[DFT (PBE)] Zr2NbGe6 (zirconium niobium germanide) (space group #21), using the Ta2NbGe6 cell parameters: average DOS within approximately ±0.2 eV of the Fermi level = 0.289 states/eV per atom
[DFT (PBEsol)] VPtSe4 (space group P-3m1): average DOS within approximately ±0.2 eV of the Fermi level = 0.443 states/eV per atom, spin polarization near the Fermi level = 75.27 %, highest spin magnetic moment among all atomic sites = 1.345 μ_B
[RPBE+D3+SOC] BeSiCTe, two-dimensional crystal: average DOS within approximately ±0.2 eV of the Fermi level = 0.100 states/eV per atom
[GFN1-xTB (tight binding)] alpha-TiO, ε_biax = -3% in the (001) plane, all other strains zero (remark: doubtful: it relaxed to a cell whose proportions differ from the given one's by over 8%): average DOS within approximately ±0.2 eV of the Fermi level = 1.180 states/eV per atom, E_strained − E_unstrained = 20.59 meV per atom, mean in-plane stress σ∥ (positive = tensile) = -11.79 GPa
[PW91] intermetallic TiZrCu (space group #107), using the HfZrCu cell parameters: average DOS within approximately ±0.2 eV of the Fermi level = 0.673 states/eV per atom, mean carrier speed at the Fermi energy = 3.120 10⁵ m/s
[DFT (PBE)] ThCr2Si2-type LaCo2P2: average DOS within approximately ±0.2 eV of the Fermi level = 0.727 states/eV per atom, spin polarization near the Fermi level = 38.17 %, highest spin magnetic moment among all atomic sites = 0.379 μ_B; vs measured: ordered moment = 0.44 μB (for Co, by neutron diffraction, on a polycrystal)
[DFT (PBE)] Ti2WMoSi4 (titanium tungsten molybdenum silicide) (space group #25), (001) biaxial strain, ε = +1.5%: average DOS within approximately ±0.2 eV of the Fermi level = 0.422 states/eV per atom
[DFT (PBEsol)] La2Au4GaSb (lanthanum gold gallium antimonide) (space group #166), (10-10) biaxial strain, ε = -2.4% (remark: doubtful): average DOS within approximately ±0.2 eV of the Fermi level = 0.434 states/eV per atom